First-principles data

When In3Ga2AsSb4 (space group R3m) is calculated with DFT-r2SCAN, the lowest ω_opt(Γ) (< 0 if imaginary) is 28.93 cm^-1.
We ran DFT (LDA) on Y3 Zn1 (space group P4/mmm, no. 123) and found that its lowest ω_opt(Γ) (< 0 if imaginary) is 100.5 cm^-1.
When H2 I1 La1 (space group R-3m, no. 166) is calculated with PET-MAD-S 1.6+D3(BJ) (machine-learned potential), the lowest ω_opt(Γ) (< 0 if imaginary) is 35.68 cm^-1.
We ran rVV10 on Br1 I1 O2 Y2 (space group P4mm, no. 99) ([110]–[001] shear strain: +6.75%) and found that its lowest ω_opt(Γ) (< 0 if imaginary) is 59.85 cm^-1.
We ran PBEsol+D3(BJ)-ATM on Ga2 Mg1 S4 (space group P-42m, no. 111) and found that its lowest ω_opt(Γ) (< 0 if imaginary) is 99.10 cm^-1, its ε_∞ (isotropic average) is 5.584, its mean long-wavelength refractive index is 2.363 and its linear birefringence (e-ray index minus o-ray index) is -0.112.
We ran PET-OMat-S (machine-learned potential) on Mo2Ru4AgAl (space group R-3m) and found that its lowest ω_opt(Γ) (< 0 if imaginary) is 112.7 cm^-1.
We ran DFT-PBEsol on chalcopyrite ZnSnP2 (uniaxial strain ε = +1.5% along [110]) and found that its lowest ω_opt(Γ) (< 0 if imaginary) is 80.25 cm^-1, its lattice thermal conductivity (κ_xx + κ_yy + κ_zz)/3 at 300 K is 37.18 W m-1 K-1, its phonon thermal conductivity perpendicular to the c-axis at 300 K is 36.45 W m-1 K-1, its c-axis phonon thermal conductivity κ_ph at T = 300 K is 38.64 W m-1 K-1 and its isotropic average of the lattice thermal conductivity tensor at 300 K in the absence of isotopic disorder is 42.70 W m-1 K-1. When unstrained ZnSnP2 (I-42d) is measured, the thermal conductivity is 4.2 W/(m K) (polycrystal, 300 K, flash thermal diffusivity).
We ran DFT-HSE06 on Cd1 P1 Sb1 (space group C2, no. 5) (uniaxial strain ε = +1.5% along [100]) and found that its lowest ω_opt(Γ) (< 0 if imaginary) is 50.95 cm^-1.